HSE06 predicts that NbBO4 in I41/a, tetragonal has a calculated lowest direct bandgap of 4.11 eV.
HSE06 gives ZnMoO4 in P2/c a calculated lowest direct bandgap of 3.56 eV. In experiments on it, the optical gap is 3.17 eV (at an unstated temperature, by optical absorption, on a powder of microcrystals).
HSE06 predicts that MgWN2 in R3m, rhombohedral has a calculated lowest direct bandgap of 2.54 eV.
r2SCAN+U+rVV10 gives CoWO3(SeO4) in P-1, triclinic a calculated lowest direct bandgap of 3.26 eV.
r2SCAN+U predicts that Li8Mn3Hf4O15 in Cm, monoclinic has a calculated lowest direct bandgap of 2.68 eV.
HSE06 predicts that Mg3Si4(BF4)6F16 in C2, monoclinic has a calculated lowest direct bandgap of 10.35 eV.
HSE06 gives arsenic(V) fluoride in P63/mmc, hexagonal a calculated lowest direct bandgap of 7.65 eV.
HSE06 predicts that NaBe2BC2 in Pnma has a calculated lowest direct bandgap of 2.35 eV.